When NbVCo6 (space group #160) is calculated with DFT (PBE), the V/N is 11.4 Å^3/atom.
When beta-magnesium dihydride (space group #205) is calculated with DFT (PBEsol), the V/N is 9.1 Å^3/atom. In experiments on MgH2 (P42/mnm), the volume is 10.27 Å³/atom (diffraction).
When ZrGe3Si2N8 (space group #6) is calculated with MACE-MPA-0 (machine-learned potential), the heat of formation is -0.57 eV atom⁻¹.
We ran DFT (PBE) on Ca2OsH6 (space group Fm-3m) (+2% biaxial strain in the (110) plane, other dimensions held) and found that its E_strained − E_unstrained is 3.671 meV/atom and its average in-plane stress (σxx + σyy)/2 (tensile > 0) is 2.657 GPa.
When GaAl2BP4 (space group #8) is calculated with DFT (PBE), the theoretical direct band gap is 0.797 eV.
When Li3Ni3TeO8 (space group #166) (-0.8% biaxial strain parallel to (0001)) is calculated with DFT (PBEsol), the V/N is 9.7 Å^3/atom.
When α-aluminium is calculated with DFT (PBE), the a-axis length is 4.040 Å, the density ρ is 2.717 g/cc and the mean NN distance is 2.857 Å. Experimentally, it has a = 4.049 Å (fcc, powder XRD) and a density of 2.7 g/cm³ (cast).
When antifluorite dipotassium telluride (shear strain of +5.4% between the [001] and [110] directions) is calculated with DFT (PBE) (remark: without LO-TO splitting), the top zone-centre optical mode is 108 1/cm.
We ran PBE+rVV10L on Cd2WMoO8 (space group #3) (uniaxially strained by -1.2% along [001]) and found that its theoretical direct band gap is 2.546 eV.
We ran PET-OMat-S (machine-learned potential) on NiHg4 (space group Im-3m) (at 1.5 GPa) (remark: without LO-TO splitting) and found that its top zone-centre optical mode is 205 1/cm.
When Sc4YInN6 (space group #12) is calculated with DFT (PBEsol), the ⟨dNN⟩ (Y site, 6-fold coordination) is 2.335 Å.
We ran DFT (PBEsol) on rhombohedral germanium(II) telluride and found that its arithmetic mean of the Voigt and Reuss shear moduli is 29.62 GPa, its Young's modulus E in the Hill approximation is 71.45 GPa, its elastic modulus C11 is 102.0 GPa, its elastic modulus C12 is 20.05 GPa and its elastic modulus C13 is 23.37 GPa. Experiment gives it a shear modulus of 20 GPa (resonant ultrasound spectroscopy at room temperature) and a Young's modulus of 50.9 GPa (resonant ultrasound spectroscopy at room temperature).
We ran r²SCAN0 on Sr2TiPbO6 (space group #225) and found that its theoretical electronic band gap is 4.15 eV.
We ran PBEsol+U on chalcopyrite CuGaSe2 (space group I-42d) (at 4 GPa) and found that its theoretical electronic band gap is 0.92 eV. When CuGaSe2 (chalcopyrite, I-42d) at ambient pressure is measured, the band gap is 1.68 eV.
When FeNiO2 (space group #10) is calculated with DFT (PBE), the density ρ is 6.325 g/cc, the mean NN distance is 2.090 Å, the a-axis length is 3.140 Å, the b lattice parameter is 2.931 Å, the c lattice constant is 4.180 Å and the conventional unit cell angle β is 91.03 degrees.
We ran DFT (PBE) on HfMoSi (space group Pnma) and found that its V/N is 16.6 Å^3/atom.
We ran DFT (PBEsol) on Y2InGaO6 (space group R3) (+4.5% shear strain between [1-100] and [0001]) and found that its theoretical electronic band gap is 2.77 eV.
We ran DFT (PBE) on L12 Fe3Ga (+1.5% (001) biaxial strain, out-of-plane dimension fixed) and found that its electronic density of states near the Fermi level (within about 0.2 eV) is 0.463 states/eV per atom, its Fermi velocity averaged over the Fermi surface is 2.746 10⁵ m/s, its spin polarization near the Fermi level is -33.53 % and its maximum local spin moment is 2.406 Bohr magnetons. In experiments on unstrained Fe3Ga (Fm-3m), the ordered moment is 1.5 μB (for Fe, 298 K, site A).
When In3P2As (space group #156) is calculated with MACE-MPA-0 (machine-learned potential), the V/N is 27.6 Å^3/atom.
When NbTiCr2N2 (space group #99) is calculated with PET-OMat-S (machine-learned potential), the compression modulus is 258 GPa.
We ran r2SCAN meta-GGA on ordered GeSe0.8Te0.2 (space group #12) (at a pressure of 0.5 GPa) (remark: doubtful) and found that its smallest first-neighbour distance of germanium is 2.709 Å and its maximum distance from Ge to its first-shell neighbors is 2.950 Å.
We ran r²SCAN+rVV10 on LiHg3O2 (space group R-3m) and found that its electronic density of states near the Fermi level (within about 0.2 eV) is 0.232 states/eV per atom.
We ran DFT (PBE) on MnRuAs (space group #189) (-3% biaxial strain parallel to (0001)) and found that its lattice strain Δd/d0 of the (0001) planes is 3.270 %.
When ordered Hf0.75Zr0.25N (space group #65) is calculated with LAK, the electronic density of states near the Fermi level (within about 0.2 eV) is 0.311 states/eV per atom.
When ordered Ge2.5Si0.5N4 (space group #216) (+2% biaxial strain parallel to (111)) is calculated with HSE06@PBE, the theoretical direct band gap is 2.687 eV.
We ran LAK on BaSrNbZrO6 (space group #47) (same cell size and shape as BaSrNbTiO6) and found that its electronic density of states near the Fermi level (within about 0.2 eV) is 0.231 states/eV per atom.
When CaZn3O4 (space group #38) is calculated with HSE06@PBE, the theoretical direct band gap is 2.833 eV.
When ordered Mg0.5Cd0.5Te (space group #160) is calculated with BLYP (remark: without LO-TO splitting), the top zone-centre optical mode is 236 1/cm.
We ran HSE06@PBE on caesium bromide (CsBr) (space group #194) and found that its theoretical direct band gap is 5.214 eV. Experimentally, CsBr (CsCl type, Pm-3m) has a band gap of 7.3 eV (mostly low-temperature values).
When wurtzite Si0.5Ge0.5 is calculated with DFT (PBEsol), the V/N is 21.5 Å^3/atom.
We ran DFT-LDA on tetragonal barium metatitanate and found that its electron effective mass m* is 0.55 m_0. Measurements on BaTiO3 (P4mm) find an electron mass of 6.5 m_e.
We ran DFT (PBE) on La2RuScO6 (space group #87) (remark: doubtful: it includes the strain energy of another functional's geometry) and found that its heat of formation is -2.72 eV atom⁻¹.